DFT (PBEsol) predicts that Tl3OI (Pm-3m) (remark: without LO-TO splitting) has a highest Γ-point phonon frequency of 57 cm⁻¹. r2SCAN meta-GGA predicts that ordered CuIn0.5Ga0.5SeS (Fmm2, orthorhombic) has an a of 7.823 angstrom, a unit cell dimension b of 7.907 angstrom, a lattice constant c of 11.08 angstrom, a ρ_calc of 5.171 g/cm³ and an average nearest-neighbor distance ⟨dNN⟩ of 2.353 angstrom. DFT (PBEsol) predicts that CuAlSi2O6 (R32) has a lowest zone-center optical phonon frequency (negative if imaginary) of -307.1 cm⁻¹. HSE06 hybrid DFT predicts that Heusler ScCo2Sn (at 10 GPa) has a density of states N(E) averaged over approximately EF ± 0.2 eV of 0.638 states/eV per atom, a spin polarisation of the electronic states near the Fermi level of -64.84 % and a largest local magnetic moment (spin contribution) of 1.661 μB. When ScCo2Sn (Fm-3m) at ambient pressure is measured, the ordered moment is 0.55 μB (for Co, magnetization at 5 K). LC-ωPBE gives Ag3HfF7 (Cm, monoclinic) an atomic volume of 16 Å³/atom. r2SCAN meta-GGA gives ordered La2PtSi2.5Ge0.5 (Fmm2, orthorhombic) an atomic volume of 22 Å³/atom. r2SCAN meta-GGA gives Pd2AuCu2 (C2/m, monoclinic) a density of states N(E) averaged over approximately EF ± 0.4 eV of 0.382 states/eV per atom. HSE06 hybrid DFT gives hexagonal MnCoGe (P6_3/mmc, hexagonal) (+2.4% biaxial strain in the (10-10) plane, other dimensions held) a density of states N(E) averaged over approximately EF ± 0.2 eV of 0.386 states/eV per atom, a spin polarisation of the electronic states near the Fermi level of -24.86 %, a largest local magnetic moment (spin contribution) of 4.042 μB, a strain energy Es of 11.27 meV per atom and a mean in-plane stress σ∥ (positive = tensile) of 5.413 GPa. In experiments on MnCoGe (hexagonal Ni2In-type, P63/mmc), the ordered moment is 2.4 μB (for Mn, NMR). HSE06 hybrid DFT gives Ga3SbAs2 (I-4m2, tetragonal) an atomic volume of 25 Å³/atom. SevenNet-0 (machine-learned potential) predicts that CaF2-type PtGa2 (-1% uniaxial strain along [001]) has a lowest zone-center optical phonon frequency (negative if imaginary) of 130.9 cm⁻¹. HSE06 hybrid DFT predicts that ordered Ga0.4Al0.6P0.6Sb0.4 (R3m, rhombohedral) (on the lattice of Ga2Al3P3As2) has a calculated minimum direct band gap of 0.771 eV. rVV10 predicts that ordered ReSe1.5Te0.5 (P-6m2, hexagonal) has a density of states N(E) averaged over approximately EF ± 0.4 eV of 0.925 states/eV per atom, an elastic modulus C11 of 54.30 GPa, an elastic modulus C12 of 65.23 GPa, an elastic modulus C13 of 19.65 GPa, an elastic modulus C33 of 55.57 GPa and an elastic modulus C44 of 14.37 GPa.